Calculated properties

formula, symmetry, case, functional, remark, result, experiment
monoclinic Al4NP2As, "Pm, No. 6", with the lattice vectors of Ga4NP2As, PBEsol, -, shear modulus (Hill average) 47.83 GPa; Young's modulus (Hill average) 121.9 GPa; Poisson's ratio (Hill average) 0.275; longitudinal speed of sound in a polycrystal 7.215 km/s; transverse speed of sound in a polycrystal 4.022 km/s; elastic Debye temperature 507.2 K, -
WMoS3Se, -, ultrathin sheet, HSE06, -, lowest optical phonon at the zone centre (negative if imaginary) 130.5 cm⁻¹, -
LaPd4Zn, P-6m2, -, SevenNet-0 (machine-learned potential), -, volume 18.8 Å³/atom, -
orthorhombic Al3As2Sb, "Immm, No. 71", -, r²SCAN, -, energy of formation -0.15 eV/atom, -
tetragonal Li2CdSiS4, "I-42m, No. 121", -, PBEsol, -, density 2.913 g/cm³; mean distance to the nearest neighbour 2.251 Å; lattice constant a 5.430 Å; mean distance from the Li site to its 4 nearest neighbours 2.391 Å, "Li2CdSiS4 (orthorhombic, Pmn21): density = 2.88 g/cm³ (X-ray density)"
Ca3Al2In4, C2/m, -, PET-OMAD-S (machine-learned potential), -, volume 24.4 Å³/atom, -
tetragonal TiFeN, "P4/nmm, No. 129", -, PBEsol, -, bulk modulus 212 GPa, -
hexagonal Ba3As2N, "P-62m, No. 189", -, r²SCAN, -, volume 30.7 Å³/atom, -
trigonal RhSn4, "P3121, No. 152", -, r²SCAN, -, lattice constant a 6.835 Å; lattice constant c 8.653 Å; density 8.222 g/cm³; mean distance to the nearest neighbour 2.763 Å; shortest distance from Rh to its first shell of neighbours 2.730 Å; longest distance from Rh to its first shell of neighbours 2.853 Å, "a = 6.774, c = 8.614 Å (single crystal, single-crystal X-ray diffraction)"
Sc2GeO5, C2/c, -2% uniaxial strain along [010], HSE06, -, calculated smallest direct gap 6.260 eV, -
orthorhombic BeZnSnGeP4, "Aem2, No. 39", -, PBEsol, doubtful: it relaxed to a cell whose proportions differ from the given one's by over 8%, energy of formation -0.17 eV/atom, -
monoclinic Cr8Co6PdPt, "P2/m, No. 10", -, SevenNet-l3i5 (machine-learned potential), doubtful: it relaxed to a cell whose proportions differ from the given one's by over 8%, energy of formation 0.03 eV/atom, -
hexagonal PdGe (palladium monogermanide), "P63/mmc, No. 194", -, r²SCAN, -, energy of formation -0.33 eV/atom, -
monoclinic MoPt2Se5Te, "Cm, No. 8", "ε_[010] = +1.5%, uniaxial", r2SCAN+rVV10, -, longest distance from Mo to its first shell of neighbours 3.071 Å; mean transverse strain -0.451 %, -
Rh4Fe, R-3m, -, rMS-RPBEl, doubtful: it includes the strain energy of another functional's geometry, energy of formation -0.01 eV/atom, -
cubic Co2MgSi, "Fm-3m, No. 225", -, HSEsol, -, elastic constant C44 141.8 GPa; Poisson's ratio (Hill average) 0.222; longitudinal speed of sound in a polycrystal 7.716 km/s; transverse speed of sound in a polycrystal 4.613 km/s; elastic Debye temperature 687.5 K, -
ZrTiMn2Co2, Imm2, -, PBEsol, -, density of states within about 0.4 eV of the Fermi level 1.222 states/eV per atom; spin polarisation near the Fermi level -4.10 %; largest spin moment on one atom 0.719 μB; energy relative to the P-4m2 order -12.28 meV/atom, -
tetragonal Ga4AlP5, "I-4m2, No. 119", -, DD-r2SCANH, -, onset of strong absorption (10 per μm) 3.545 eV; reflectance at 589 nm 26.49 %; refractive index at 589 nm 3.121; extinction coefficient at 589 nm 0.000; extinction coefficient at 193 nm 2.922, -
monoclinic TlSbF4, "C2, No. 5", -, PBEsol, -, shear modulus (Hill average) 5.56 GPa; Young's modulus (Hill average) 14.78 GPa; longitudinal speed of sound in a polycrystal 1.943 km/s, -
Ca2SnO4, Pbam, +3% biaxial strain in the (001) plane, HSE06, -, volume 13.7 Å³/atom, unstrained Ca2SnO4 (Pbam): volume = 13.02 Å³/atom (diffraction)
rhombohedral Y2TeS, "R-3m, No. 166", -, PBEsol, -, lowest optical phonon at the zone centre (negative if imaginary) 125.8 cm⁻¹, -
monoclinic Cs2PdHg2Cl8, "C2/m, No. 12", -, rVV10, -, volume 29.2 Å³/atom, -
tetragonal Rb2TlCl5, "I4mm, No. 107", with the lattice vectors of Cs2TlCl5, PBEsol, -, median energy of the optical transitions 8.065 eV, -
monoclinic In3Ga4P6As, "Cm, No. 8", biaxially strained by -0.75% in the (100) plane, PBEsol, -, volume 22.4 Å³/atom, -
rhombohedral KCoO2, "R-3m, No. 166", -, PBEsol, -, energy of formation -1.26 eV/atom, -
Rb2InBiBr6, Fm-3m, -, HSE06, -, calculated band gap 1.26 eV, -
orthorhombic Cr2Ru3Rh3Hg4, "Pmmm, No. 47", -, MACE-MPA-0 (machine-learned potential), -, bulk modulus 149 GPa, -
cubic Cs3TbF6, "Fm-3m, No. 225", -, r²SCAN, -, largest spin moment on one atom 5.863 μB, -
rhombohedral LiCa2AgCl6, "R3, No. 146", -, r²SCAN, -, energy of formation -2.16 eV/atom, -
CmCl3, P63/m, +3.6% shear strain between [11-20] and [1-100], r2SCANh, -, net moment 1.75 μB/atom, -
hexagonal Sc3Ir2Hg3, "P-62m, No. 189", with the lattice vectors of Sc3Ir2Ag3, MS-B86bl, -, density of states within about 0.2 eV of the Fermi level 0.619 states/eV per atom, -
tetragonal RuPt, "P4/mmm, No. 123", +1.12% [001]/[100] shear strain, LDA, -, calculated band gap 0.00 eV, -